DFT results

| Crystal | Space group | System | experiment | Method | Remark | Result |
|---|---|---|---|---|---|---|
| ordered Mg0.25Cd0.25Zn0.5S | P3m1, #156 | under biaxial strain of -0.75% in the (0001) plane | - | r2SCAN | - | unit-cell edge length a 3.907 Å; unit-cell edge length c 13.03 Å; mass per unit volume 3.815 g/cm3; mean nearest-neighbor separation 2.370 Å; shortest Mg–X distance (X in the first shell) 2.412 Å; longest Mg–neighbour distance in the first coordination sphere 2.451 Å |
| hafnium oxide (HfO2) | P4_2/nmc, #137 | under biaxial strain of -2% in the (110) plane | unstrained HfO2 (monoclinic, P21/c): smallest direct gap 5.61 eV (powder, 300 K, diffuse reflectance) | HSE06@PBE | - | calculated minimum vertical band gap 6.445 eV |
| Fe3Co2Ni | P4/mmm, #123 | - | - | PBE | - | net spin moment 2.1 μ_B/atom |
| Pd3AgCuIn | P3m1, #156 | fixed Ni3AgCuIn cell | - | PBEsol | - | mean nearest-neighbor separation 2.530 Å; average first-shell bond length around the Pd site 2.695 Å |
| SrPbTi2O6 | P4/mmm, #123 | -3% equibiaxial strain in (001), other strain components zero | - | LDA | doubtful | CBM effective mass 0.57 m0 |
| Na6GeTe | P-6m2, #187 | - | - | WC | - | DOS within ~0.2 eV of E_F 0.243 states/eV per atom |
| SnZrSi2O8 | I-4m2, #119 | - | - | PBE | - | hole conductivity effective mass (directional harmonic mean) 2.358 m0 |
| scheelite hafnium germanate | - | - | - | PET-MAD-S 1.6 (machine-learned potential) | - | C44 82.98 GPa |
| ordered InGa0.5Al0.5S3 | P-6m2, #187 | - | - | HSE06@PBE | - | calculated E_g 1.3 eV |
| ordered Si0.5Ge0.5 | P2_1/m, #11 | - | Si0.5Ge0.5 (diamond-type random alloy, Fd-3m): highest zone-centre phonon 490 cm⁻¹ (film, 300 K, Raman scattering) | GFN1-xTB (tight binding) | without LO-TO splitting | top zone-centre optical mode 429 cm⁻¹ |
| Ba2S3 | I4_1md, #109 | - | - | SevenNet-0+D3(BJ) (machine-learned potential) | - | volume per atom 28 Å3/atom |
| ZnMn3O7 | R-3, #148 | under biaxial strain of -1% in the (0001) plane | - | PBEsol | - | net spin moment 0.8 μ_B/atom |
| InBN2 | P3m1, #156 | - | - | PBE0 | - | calculated E_g 2.6 eV |
| Ag5CuSn6 | P-3m1, #164 | - | - | SevenNet-l3i5 (machine-learned potential) | - | enthalpy of formation 0.0 eV atom⁻¹ |
| B2 FeCo | Pm-3m | - | - | r2SCAN | doubtful | average band velocity magnitude at E_F 5.540 10⁵ m/s |
| Ba2HfSnSe6 | P-3m1, #164 | - | - | SevenNet-l3i5 (machine-learned potential) | without LO-TO splitting | top zone-centre optical mode 210 cm⁻¹ |
| B1 lithium bromide | - | +1.8% shear, axes [001] and [110] | LiBr (Fm-3m): highest zone-centre phonon 171 cm⁻¹ (film, 295 K, far-infrared transmission minimum) | PET-OMat-S (machine-learned potential) | without LO-TO splitting | top zone-centre optical mode 144 cm⁻¹ |
| HfV6In6 | Cmmm, #65 | - | - | PBE | - | enthalpy of formation 0.1 eV atom⁻¹ |
| Pt2MnGa | Fm-3m, #225 | - | a = 6.16 Å (L21, 298 K) | PBEsol | - | unit-cell edge length a 6.134 Å; mass per unit volume 14.81 g/cm3; mean nearest-neighbor separation 2.656 Å |
| CoNiGeSi | P2_1/m, #11 | under biaxial strain of -1% in the (010) plane | - | PBE | - | DOS within ~0.2 eV of E_F 0.353 states/eV per atom |
| InGaNAs | P3m1 | - | - | PBE | - | enthalpy of formation 0.2 eV atom⁻¹ |
| Ga2AlN3 | P3m1, #156 | [11-20] axis strained uniaxially by +2.4% | - | LDA | - | avg. transverse strain ε_T -0.609 % |
| GaAl5As6 | Pmm2, #25 | under biaxial strain of +1.5% in the (001) plane | - | PBE | - | CBM effective mass 0.09 m0 |
| Ni3Sn3Sb | Cm, #8 | under biaxial strain of +0.5% in the (100) plane | - | PBE | - | longest Sn–neighbour distance in the first coordination sphere 3.018 Å; ε_zz (z normal to the (100) plane) -0.512 % |
| Mo3CoB3 | Cmcm, #63 | - | - | PBE | - | volume per atom 10 Å3/atom |
| NbCo | Pm-3m | - | - | rSCAN | - | net spin moment 0.0 μ_B/atom |
| Zr3N | R-3c, #167 | - | - | LDA | - | electronic density of states at the Fermi level N(E_F) 0.839 states/eV per atom |
| MoCo9 | P-6m2, #187 | - | - | PET-OMat-S (machine-learned potential) | - | enthalpy of formation 0.1 eV atom⁻¹ |
| TiTaRuCo | P4mm, #99 | under biaxial strain of +1% in the (110) plane | - | PBE | - | volume per atom 15 Å3/atom |
| antifluorite sodium selenide | Fm-3m, #225 | +2% equibiaxial strain in (110), other strain components zero | - | GW (G0W0@PBE) | - | calculated minimum vertical band gap 3.367 eV |
| C15 ZrZn2 | Fd-3m | - | - | SevenNet-0 (machine-learned potential) | - | compression modulus 112 GPa |
| Janus SnSSe | P3m1 | - | - | PBE+D3(BJ) | - | unit-cell edge length a 3.755 Å; unit-cell edge length c 5.910 Å; mass per unit volume 5.287 g/cm3; mean nearest-neighbor separation 2.643 Å; shortest Sn–X distance (X in the first shell) 2.615 Å; longest Sn–neighbour distance in the first coordination sphere 2.699 Å |